{"formula": "wurtzite silicon carbide", "case": "under biaxial strain of +1.6% in the (112̄0) plane", "xc": "PBEsol", "V/N [Å³ per atom]": 11, "experimental value": "unstrained SiC (P63mc): volume = 10.34 Å³/atom (diffraction)"}
{"formula": "monoclinic silica (SiO₂)", "sg": "P2₁/c", "case": "under biaxial strain of -1.5% in the (100) plane", "xc": "r²SCAN", "V/N [Å³ per atom]": 14, "experimental value": "unstrained SiO2 (P3221): volume = 12.56 Å³/atom (298 K, diffraction)"}
{"formula": "AgZn2Al3", "sg": "P2/m", "xc": "r²SCAN", "V/N [Å³ per atom]": 16}
{"formula": "rhombohedral TiTa₂Nb₃C₃", "sg": "R3", "xc": "HSE12", "V/N [Å³ per atom]": 14}
{"formula": "hexagonal vanadium dioxide (VO₂)", "sg": "P6₃mc", "xc": "BEEF-vdW", "V/N [Å³ per atom]": 12, "experimental value": "VO2 (P21/c): volume = 9.84 Å³/atom (diffraction)"}
{"formula": "YCuMg5", "sg": "P4/mmm", "xc": "r2SCAN+rVV10+SOC", "V/N [Å³ per atom]": 23}
{"formula": "monoclinic Pb₅SnS₂Te₄", "sg": "Pm", "case": "under biaxial strain of -3.6% in the (100) plane", "xc": "PBEsol", "V/N [Å³ per atom]": 29}
{"formula": "monoclinic Sr₃FeCu₂O₆", "sg": "C2/m", "xc": "PET-OMat-S (machine-learned potential)", "V/N [Å³ per atom]": 14}
{"formula": "hexagonal NaAgLiSb", "sg": "P6₃mc", "case": "under biaxial strain of +0.5% in the (0001) plane", "xc": "PBEsol0", "V/N [Å³ per atom]": 21}
{"formula": "monoclinic Cu₂NiSnO₄", "sg": "P2/m", "xc": "HSE06", "V/N [Å³ per atom]": 12}
{"formula": "tetragonal Ti₂Pt₂NiCuAl₂", "sg": "P4̄m2", "case": "at p = 5 GPa", "xc": "r²SCAN", "V/N [Å³ per atom]": 14}
{"formula": "NaLiSn2I6", "sg": "R3", "xc": "PET-MAD-S 1.6 (machine-learned potential)", "V/N [Å³ per atom]": 39}